Simulation summary

At the r2SCAN level, Ni₂TiZr₂ (Immm) shows a bare Drude plasma energy of 3.65 eV, a minimum unscreened plasma energy over polarizations of 3.34 eV, a lowest plasmon excitation energy of 15.76 eV, a plasmonic figure of merit −ε′/ε″ at 633 nm of 0.41, a solar-weighted absorptance of an optically thick sample of 37 % and a light transmittance τv of a 10 nm layer of 25 %. According to HSE06, YAuGe (P-62m) has a calculated energy gap including spin-orbit interaction of 0.00 eV. Measurements on YAuGe (P63mc) find a band gap of 0 eV (a metal, no gap). According to r2SCAN, Au₆NiZn₅ (Immm) has a R(450 nm) of 63 %, a R(550 nm) of 73 %, a R(633 nm) of 79 % and a R(650 nm) of 79 %. At the r2SCAN level, MoRu₂Zn (Fm-3m) shows an average volume of molybdenum atoms by Bader partitioning of 13.1 Å³, an average volume of ruthenium atoms by Bader partitioning of 16.1 Å³ and an average volume of zinc atoms by Bader partitioning of 10.6 Å³.